Simulation summary

SrPtSi$_3$ (I4mm, tetragonal), at p = 5 GPa; PBEsol (remark: without LO-TO splitting); maximum zone-center phonon frequency (no LO-TO splitting) 396 cm⁻¹
CsKLi$_2$Se$_2$ (P4mm, tetragonal); DD-RSH-CAM; computed E$_g$ 3.87 eV
Y$_5$GaN$_6$ (P2/m, monoclinic), in the Sc$_5$GaN$_6$ lattice; PBEsol; computed E$_g$ 0.00 eV
BaVNiSb$_2$ (I$\bar{4}$m2, tetragonal); vdW-DF; electronic DOS in a window of about ±0.4 eV centered on the Fermi energy 0.690 states/eV per atom; electron spin polarization in an energy window around E$_F$ 31.74 %; highest spin moment of any atom 1.816 Bohr magnetons
ZnCdSn$_2$P$_3$As (P1, triclinic); MACE-MPA-0 (machine-learned potential); bulk modulus B$_0$ 64 GPa
PtFe$_2$Pd (P4/mmm, tetragonal); TPSS; net magnetization 1.66 μB per atom
LiCu3TiTe4 (P-43m), +1.5% biaxial strain in the (111) plane; PBEsol; lowest zone-center optical phonon frequency (negative if imaginary) 57.65 cm⁻¹; average ε$_∞$ 9.565; polarization-averaged long-wavelength refractive index 3.093
Cd$_2$BeSSe$_2$ (P3m1, trigonal); PBEsol; average volume per atom 23.1 Å³ per atom
Li$_2$RhGa (F$\bar{4}$3m, cubic); HSE06; average volume per atom 13.1 Å³ per atom [lab value: volume = 13.72 Å³/atom (diffraction)]
Sc2Si (P4/nmm); r2SCAN; calculated density 3.219 g cm⁻³; nearest-neighbor distance averaged over all atoms 2.808 Å; lattice parameter a 4.054 Å; c-axis lattice parameter 7.407 Å; mean first-shell distance at the Sc site 2.875 Å
Pb4S3Se (C2/m); PBEsol; heat of formation -0.55 eV per atom
CsAgPo (P4/nmm, tetragonal); HSE06 (remark: doubtful); hole effective mass (harmonic mean over directions) 0.462 m_e
La$_6$CuAuGa$_4$ (I4/mmm, tetragonal); r2SCAN; computed E$_g$ 0.00 eV
Ge2Si2C (R3m), +2.4% biaxial strain in the (0001) plane, other dimensions held; TM; electronic DOS in a window of about ±0.2 eV centered on the Fermi energy 0.111 states/eV per atom
Cs$_2$ZnCl$_3$F$_2$ (Amm2, orthorhombic); PBEsol (remark: doubtful: the cell and its end members may not have kept one structure); mixing enthalpy with respect to P4/mmm Cs$_2$ZnF$_5$ and P4/mmm Cs$_2$ZnCl$_5$ -0.149 meV atom⁻¹
ZrGeO$_4$ (Cmmm, orthorhombic), +3% (001) biaxial strain; r2SCAN (remark: without LO-TO splitting); maximum zone-center phonon frequency (no LO-TO splitting) 751 cm⁻¹ [lab value: unstrained ZrGeO4 (I41/a): highest zone-centre phonon = 802 cm⁻¹ (powder, Raman spectroscopy)]
AuCd2AlS4 (I-42m); PBEsol; average volume per atom 22.5 Å³ per atom
Cs$_2$InScS$_4$ (P$\bar{3}$m1, trigonal); vdW-DF-cx; heat of formation -1.66 eV per atom
NbRuIrCo (Pmmm, orthorhombic), +1.6% biaxial strain parallel to (001), zero out-of-plane strain; r2SCAN; computed E$_g$ 0.00 eV
hexagonal Co$_3$N, -2.25% biaxial strain parallel to (11$\bar{2}$0), zero out-of-plane strain; MS1; net magnetization 0.75 μB per atom
chalcopyrite GaAlN$_2$, -1.5% (001) biaxial strain; DD-r²SCANH; computed minimum direct band gap 4.973 eV
RuRhAu2 (F222); HSE06; average volume per atom 15.3 Å³ per atom
PbBiO$_2$F (P2$_1$/m, monoclinic); SevenNet-l3i5 (machine-learned potential); bulk modulus B$_0$ 48 GPa
Zr3Ga (Pmmn), on the lattice of Ti3Ga; r²SCAN+SOC; electronic DOS in a window of about ±0.2 eV centered on the Fermi energy 0.911 states/eV per atom
P2Te5 (Fdd2); PBE0-1/3; computed E$_g$ 2.12 eV
Fr4Au4Se3S (Imm2), at 3 GPa; r2SCAN; lattice parameter a 6.962 Å; b-axis length 13.27 Å; c-axis lattice parameter 8.548 Å; calculated density 8.194 g cm⁻³; nearest-neighbor distance averaged over all atoms 2.773 Å; shortest Se–neighbor distance in the first coordination shell 2.427 Å
BeMg$_3$Se$_4$ (I$\bar{4}$2m, tetragonal); MACE-MPA-0 (machine-learned potential); heat of formation -1.11 eV per atom
Cs2SeI4 (I4/mmm), -3% biaxial strain in the (001) plane; HSE06; computed E$_g$ 2.26 eV
1T-HfS2 (P-3m1), +1% uniaxial strain along [1-100]; LDA; energy relative to the unstrained structure 0.827 meV atom⁻¹; stress along the uniaxial loading direction (positive for tension) 1.423 GPa
MoNb2S6 (R-3); r²SCAN-L (remark: doubtful: it includes the strain energy of another functional's geometry); heat of formation -1.01 eV per atom
Mg$_2$Ge$_2$AsP$_3$ (C2, monoclinic); r2SCAN; average volume per atom 22.7 Å³ per atom
WMn$_2$Pt (P4/mmm, tetragonal); PBEsol; net magnetization 0.45 μB per atom